Computed values

| formula | symmetry | case | functional | remark | result | experiment |
|---|---|---|---|---|---|---|
| rhombohedral Al6InN7 | R3m, rhombohedral | +1% strain along [0001], no Poisson relaxation | r2SCAN | - | lowest optical phonon at the zone centre (negative if imaginary) 69.63 cm⁻¹; mean electronic relative permittivity 4.689; long-wavelength refractive index (mean over directions) 2.165 | - |
| monoclinic S2Zr | P2_1/m, monoclinic | - | TASK | - | calculated smallest direct gap 2.075 eV | - |
| SiSn | Imm2 | at 4 GPa | PBEsol | - | volume 27 Å³/atom | - |
| Co3Ni | Pm-3m | at 6 GPa | revTPSS | - | magnetic moment 1.4 μB/atom | - |
| Al | Pm-3n | - | mBEEF | - | volume 16 Å³/atom | Al (Fm-3m): volume 16.41 Å³/atom (diffraction) |
| monoclinic Bi3Fe2Pt2SbZr4 | C2, monoclinic | - | HSE06 | without LO-TO splitting | highest zone-center phonon 248 cm-1 | - |
| tetragonal As2BaNa2Sr | P-4m2, tetragonal | - | PBEsol | - | elastic Debye temperature 203.5 K | - |
| rhombohedral FrSe2Y | R-3m, rhombohedral | -0.8% [11-20] uniaxial strain | mBEEF | - | energy relative to the unstrained cell 0.473 meV/atom; uniaxial stress, positive in tension -0.445 GPa | - |
| orthorhombic Ca3CdO4 | Pmmm, orthorhombic | - | vdW-DF2 | - | formation energy -2.9 eV/atom | - |
| orthorhombic AlPt4Ti | Cmmm, orthorhombic | +1% (001) biaxial strain | r2SCAN | - | longest distance from Pt to its first shell of neighbours 3.049 Å; strain normal to the (001) plane -1.417 % | - |
| In5P4Sb | I-4m2 | -3% biaxial strain in the (001) plane, other dimensions held | BEEF-vdW | - | energy relative to the unstrained cell 19.95 meV/atom; mean in-plane stress, positive in tension -3.960 GPa | - |
| Nb4CN3 | P-3m1 | - | r2SCAN-L | - | density of states within about 0.2 eV of the Fermi level 0.309 states/eV per atom | - |
| ZrNb2Se4Te2 | P3m1 | - | HISS | - | density of states within about 0.2 eV of the Fermi level 0.491 states/eV per atom | - |
| rhombohedral As4Ga4HgS | R3m, rhombohedral | - | AM05 | - | calculated band gap 0.3 eV | - |
| tetragonal Cu2NaSe4V | P-42m, tetragonal | - | PBEsol | doubtful | mean electronic relative permittivity 5.707; long-wavelength refractive index (mean over directions) 2.389 | - |
| LiAs3O8 | C2/m | - | PBEsol | - | electron effective mass 0.55 m_e | - |
| tetragonal Nb7Pt | P4/mmm, tetragonal | - | PBEsol | - | bulk modulus 202 GPa | - |
| rhombohedral PtRh | R-3m, rhombohedral | - | PET-OMAD-S (machine-learned potential) | - | volume 14 Å³/atom | - |
| orthorhombic NbPd2 | Immm, orthorhombic | - | LDA | - | density of states within about 0.2 eV of the Fermi level 0.594 states/eV per atom; mean Fermi velocity 5.733 10⁵ m/s | - |
| rhombohedral AsInSeZn | R3m, rhombohedral | -1% (0001) biaxial strain | HSE06 | - | volume 26 Å³/atom | - |
| tetragonal AlCo2Ga2Ir | I4mm, tetragonal | - | PBEsol+DMFT | - | largest lasting moment of a d shell in the paramagnet 0.237 μB; largest instantaneous moment of a d shell 1.360 μB; mass enhancement of the quasiparticles 1.496 | - |
| rhombohedral CaGaIrZn | R3m, rhombohedral | - | r2SCAN | - | resistivity times mean free path, ρλ (in the basal plane) 10.78 10⁻¹⁶ Ω m²; resistivity times mean free path, ρλ (along c) 55.28 10⁻¹⁶ Ω m² | - |
| orthorhombic Al6Ga3Hf2Zr | Fmmm, orthorhombic | - | PET-OMat-S (machine-learned potential) | - | lowest optical phonon at the zone centre (negative if imaginary) 66.77 cm⁻¹ | - |
| hexagonal PW | P-6m2, hexagonal | - | PBEsol | - | elastic constant C33 546.5 GPa; elastic constant C44 190.8 GPa; highest zone-centre vibration of the computed cell 405.1 cm⁻¹; Poisson's ratio (Hill average) 0.256; longitudinal speed of sound in a polycrystal 6.073 km/s; transverse speed of sound in a polycrystal 3.477 km/s | - |